[GGA-PBEsol] Ag2S (silver sulfide) (space group Cmcm, orthorhombic), under biaxial strain of -1.6% in the (001) plane: volume = 19.3 Å³ per atom [measured: unstrained Ag2S (P21/c): volume 18.95 Å³/atom (diffraction)]
[GGA-PBEsol] Si2CGe (space group P3m1, trigonal), +1.6% strain applied along the [11-20] axis: volume = 15.1 Å³ per atom